First-principles data

Within DFT (PBE), α-calcium fluoride is found to have a calculated E_gap of 7.41 eV. As measured, CaF2 (Fm-3m) has an optical gap of 11.11 eV (single crystal, synchrotron normal-incidence reflectance). Within HSE03, tetragonal zinc difluoride (space group P42/mnm, No. 136) (constrained to the NiF2 lattice) is found to have a calculated min. direct gap of 5.861 eV. Experiment gives unstrained ZnF2 (P42/mnm) a band gap of 7.0 eV. Within DFT (PBE), GeBi2Te4 (space group R-3m) (at 4.5 GPa) (remark: doubtful: the gap is so narrow that the bands may be inverted) is found to have a hole effective mass (harmonic mean over directions) of 0.027 m0. Within r2SCAN meta-GGA, trigonal Ga2BP3 (space group P3m1, No. 156) is found to have a volume per atom of 17.6 Å³/atom. Within DFT (PBEsol), θ-tantalum mononitride (biaxial ε∥ = -3%, (0001) plane) is found to have a unit-cell parameter a of 2.838 Å, a c-axis lattice parameter of 2.909 Å, a volumetric mass density of 15.95 g/cm3, an average nearest-neighbor distance of 2.191 Å, a minimum distance from Ta to its nearest neighbors of 2.191 Å and a longest Ta bond length in the first coordination shell of 2.191 Å. In experiments on unstrained TaN (P-6m2), a = 2.94, c = 2.89 Å (single crystal, single-crystal XRD). In experiments on unstrained TaN (phase not stated), the density is 14.1 g/cm³ (X-ray density). SrRuO3 (space group I4/mcm) was studied in DFT (PBEsol), where its unit-cell parameter a equals 5.489 Å, its c-axis lattice parameter equals 7.911 Å, its volumetric mass density equals 6.597 g/cm3, its average nearest-neighbor distance equals 2.086 Å, its minimum distance from Sr to its nearest neighbors equals 2.533 Å and its longest Sr bond length in the first coordination shell equals 3.033 Å. As measured, SrRuO3 (orthorhombic, Pnma) has a density of 6.484 g/cm³. trigonal Hg6S2Se3Te (space group P3m1, No. 156) was studied in Stillinger-Weber (force field), where its volume per atom equals 27.9 Å³/atom. rhombohedral ScGa2Al2N5 (space group R3m, No. 160) was studied in DFT (PBEsol), where its volumetric mass density equals 4.428 g/cm3, its average nearest-neighbor distance equals 1.933 Å, its unit-cell parameter a equals 3.189 Å, its c-axis lattice parameter equals 39.40 Å and its mean distance between the gallium site and the 4 closest atoms equals 1.955 Å. orthorhombic CsCuI3 (space group C2221, No. 20) was studied in DFT (PBEsol), where its volumetric mass density equals 5.305 g/cm3, its average nearest-neighbor distance equals 2.847 Å, its unit-cell parameter a equals 7.963 Å, its unit cell dimension b equals 13.46 Å, its c-axis lattice parameter equals 13.48 Å and its mean distance between the I site and its first-shell neighbors equals 2.628 Å. Within DFT-LDA, hexagonal WSnSe4 (space group P-6m2, No. 187) (biaxial ε∥ = +2.4%, (0001) plane) is found to have a density of electronic states g(E) within roughly 0.2 eV on either side of the Fermi level of 0.290 states/eV per atom and a half-trace of the in-plane stress tensor (compression negative) of 3.032 GPa. Within DFT (PBEsol), tetragonal ScInN2 (space group P4/mmm, No. 123) ([001] axis strained uniaxially by -1%) is found to have a strain-induced change in total energy of 0.921 meV/atom and a uniaxial stress (tension positive) of -2.454 GPa. Within DFT-LDA, trigonal NbMoCSi (space group P3m1, No. 156) is found to have an E_form of -0.26 eV per atom.